First-principles data

Within WC, ZnPd2Cu in Fm-3m (+1.6% biaxial strain in the (110) plane) is found to have a calculated energy gap of 0.00 eV.

Within r2SCAN0+SOC, InGa3As2Sb2 in R3m (+1.5% biaxial strain in the (11-20) plane) is found to have a V/N of 27.4 Å³ per atom.

Within LDA, SrNi2Sb2 in P-3m1, #164 is found to have a V/N of 22.2 Å³ per atom.

Within PBEsol, K6OSI2 in Fm-3m, #225 is found to have a heat of formation of -1.28 eV atom⁻¹.

Within r2SCAN, alpha-SnS in Pnma (-2.25% uniaxial strain along [010], other dimensions held) is found to have a calculated lowest direct bandgap of 1.393 eV. In experiments on unstrained SnS (orthorhombic puckered-layer (Pmcn), Pnma), the smallest direct gap is 1.28 eV (300 K, polarized reflection/transmission).

ordered Sr0.5Ca0.5HfO3 in Pmc2_1, #26 was studied in SevenNet-l3i5 (machine-learned potential) (remark: without LO-TO splitting), where its highest optical phonon frequency at Γ equals 774 cm⁻¹.

Within WC, PbCaS2 in R-3m, #166 is found to have a harmonic mean of the directional hole effective masses of 0.307 mₑ, a Voigt–Reuss–Hill shear modulus of 35.73 GPa, an E_VRH of 89.64 GPa, a C11 of 103.4 GPa and a C12 of 32.01 GPa.

Within SOGGA, Tl2ZrF6 in P-3m1 (remark: without LO-TO splitting) is found to have a highest optical phonon frequency at Γ of 566 cm⁻¹.

ScAuO2 in R-3m, #166 was studied in HSE06, where its a-axis length equals 3.255 Å, its length of lattice vector c equals 18.19 Å, its theoretical density equals 8.177 g/cm3 and its average nearest-neighbor distance ⟨dNN⟩ equals 2.061 Å.

Within PET-MAD-S 1.6 (machine-learned potential), ordered Mg0.5Hg0.5S in Cm, #8 is found to have a lowest zone-center optical phonon frequency (negative if imaginary) of 59.39 cm⁻¹.

NaCa2TaO5 in Immm, #71 was studied in MACE-MPA-0 (machine-learned potential), where its heat of formation equals -2.90 eV atom⁻¹.

YAlF6 in Fm-3m (on the lattice of YGaF6) was studied in PBEsol, where its lowest zone-center optical phonon frequency (negative if imaginary) equals 85.27 cm⁻¹, its average high-frequency dielectric constant equals 1.960, its polarization-averaged long-wavelength refractive index equals 1.400 and its birefringence n∥ − n⊥ relative to the optic axis equals 0.000.

Within HSE06, CaFe2Si2 in I4/mmm, #139 (+1% [100] uniaxial strain) is found to have a net magnetization of 1.12 μB per atom.

Co2AgAl in P3m1, #156 (+1% [1-100] uniaxial strain) was studied in AM05, where its DOS near EF (about ±0.2 eV) equals 0.828 states/eV per atom, its Fermi velocity averaged over the Fermi surface equals 2.886 10⁵ m/s, its spin polarization around the Fermi energy equals -50.46 % and its maximum site-projected spin moment equals 1.814 μ_B.

SrNiAuZn in R3m, #160 was studied in LDA, where its heat of formation equals -0.37 eV atom⁻¹.

Within PBEsol, Ti2Ni2Pd in C2/m, #12 is found to have an average distance from Ni to its 12 nearest neighbors of 2.642 Å and an average distance from Pd to its 12 nearest neighbors of 2.675 Å.

Ta2NbGa2 in P4/mbm, #127 was studied in r2SCAN, where its C33 equals 290.0 GPa, its C44 equals 144.2 GPa, its polycrystalline Poisson's ratio ν (Hill average) equals 0.253, its aggregate compressional wave velocity VP equals 5.373 km/s, its isotropic aggregate VS equals 3.090 km/s and its Debye temperature from elastic constants equals 401.0 K.

IrGe2 in Pnnm, #58 was studied in HSE06 (remark: without LO-TO splitting), where its highest optical phonon frequency at Γ equals 277 cm⁻¹.

Within PBEsol+DMFT, Nb4InGeN2 in P-6m2 is found to have a maximum dynamically screened moment of a d shell in the paramagnetic state of 0.074 μ_B, a largest instantaneous d-shell magnetic moment of 1.700 μ_B and a m*/m_band of 1.091.

ordered Cs0.25Rb0.5K0.25F in Imm2, #44 (with the lattice vectors of CsRb2AgF4) was studied in HSE06, where its calculated lowest direct bandgap equals 6.754 eV.

Within HSE06, Sc2InN3 in P-3m1, #164 (-3.6% (0001) biaxial strain, out-of-plane dimension fixed) is found to have a calculated lowest direct bandgap of 3.115 eV.

Rb4SSe in P4/mmm was studied in LDA (remark: without LO-TO splitting), where its highest optical phonon frequency at Γ equals 168 cm⁻¹.

Au3As in Pm-3m, #221 was studied in PBEsol+D3(BJ), where its calculated lowest direct bandgap equals 0.317 eV.

cubic cadmium peroxide in Pa-3, #205 ((110) in-plane biaxial strain of -3.6%) was studied in PBEsol, where its E(ε) − E(0) equals 15.93 meV atom⁻¹ and its mean in-plane stress σ∥ (positive = tensile) equals -5.697 GPa.

InSbTeO6 in P312, #149 was studied in MACE-MPA-0 (machine-learned potential), where its V/N equals 16.6 Å³ per atom.

TiTa2NbC4 in P4/mmm was studied in r2SCAN+rVV10 (remark: doubtful), where its DOS near EF (about ±0.2 eV) equals 0.331 states/eV per atom.

Within HSE06, diiron silicide (Fe2Si) in P-3m1, #164 ((0001) in-plane biaxial strain of +1%) (remark: doubtful: the cells may be in different spin or electronic states, so their differences needn't come from the stated change) is found to have a DOS near EF (about ±0.2 eV) of 0.355 states/eV per atom, a spin polarization around the Fermi energy of -43.08 %, a maximum site-projected spin moment of 3.059 μ_B, an E(ε) − E(0) of -4.366 meV atom⁻¹ and a mean in-plane stress σ∥ (positive = tensile) of 1.542 GPa.

potassium niobate (KNbO3) in Amm2, #38 ((001) in-plane biaxial strain of -2.4%) was studied in MACE-MPA-0 (machine-learned potential), where its E(ε) − E(0) equals 13.81 meV atom⁻¹ and its mean in-plane stress σ∥ (positive = tensile) equals -6.869 GPa.

Within r2SCAN, zincblende boron phosphide in F-43m, #216 (-2.4% [001] uniaxial strain) (remark: without LO-TO splitting) is found to have a highest optical phonon frequency at Γ of 832 cm⁻¹. When unstrained BP (zinc blende, F-43m) is measured, the highest zone-centre phonon is 794 cm⁻¹ (300 K, Raman scattering).

Within r2SCAN, KTlInTaSe4 in I222, #23 is found to have a V/N of 31.5 Å³ per atom.

Within SevenNet-l3i5 (machine-learned potential), full-Heusler TiRu2Sn is found to have a heat of formation of -0.59 eV atom⁻¹.

GaBP2 in P-4m2, #115 (-0.5% [001] uniaxial strain) was studied in PBEsol, where its V/N equals 15.4 Å³ per atom.